Calculated properties

Cs$_2$InNbS$_4$ (I$\bar{4}$2m, tetragonal) by HSE => calculated least direct gap 2.48 eV
ilmenite cadmium metatitanate (R$\bar{3}$, rhombohedral) by HSE => calculated least direct gap 4.76 eV; vs experiment: CdTiO3 (R-3): band gap 4.03 eV (film, 174.85 nm, UV-Vis transmission)
Cd4Al6O12S (I-43m) by HSE => calculated least direct gap 4.41 eV
CsBiAsF$_7$ (P1, triclinic) by PBE0 => calculated least direct gap 6.47 eV, density 4.44 g/cm³
AgSbS2 (C2/c) by HSE => calculated least direct gap 1.04 eV; vs experiment: AgSbS2 (miargyrite, monoclinic, Cc): band gap 1.72 eV (powder, diffuse reflectance spectroscopy)
Hg2SCN (Cm) by HSE => calculated least direct gap 1.80 eV
InTeI (Pnnm, orthorhombic) by HSE06+D3 => calculated least direct gap 2.14 eV, density 5.68 g/cm³, energy above competing phases -24 meV/atom; vs experiment: InTeI (monoclinic, P21/c): density 5.07 g/cm³ (experimental density, not X-ray)
Li6BeO4 (P63mc) by HSE => calculated least direct gap 6.79 eV
B$_3$AsSe$_6$ (Pa$\bar{3}$, cubic) by HSE => calculated least direct gap 3.22 eV
antimonyl bromide (Pnma, orthorhombic) by HSE => calculated least direct gap 3.34 eV
Na$_3$PbSb$_3$Te$_7$ (R3, rhombohedral) by HSE => calculated least direct gap 1.36 eV
Ba$_2$SrNbO$_5$(OH) (P2$_1$, monoclinic) by HSE => calculated least direct gap 5.04 eV
LiBO2 (Ima2) by HSE => calculated least direct gap 6.36 eV, density 2.67 g/cm³, energy above competing phases 133 meV/atom; vs experiment: LiBO2 (P21/c): optical gap 7.56 eV (vacuum-UV transmission cutoff), density 2.223 g/cm³ (298 K)
WCdBa₂O₆ (R3) by HSE => calculated least direct gap 4.31 eV, density 6.90 g/cm³, energy above competing phases 135 meV/atom
BeGeN2 (Pna21) by HSE => calculated least direct gap 5.03 eV; vs experiment: BeGeN2 (Pmc21): band gap 4.9 eV (powder, diffuse reflectance)
lithium hydrogen fluoride (R$\bar{3}$m, rhombohedral) by HSE => calculated least direct gap 10.51 eV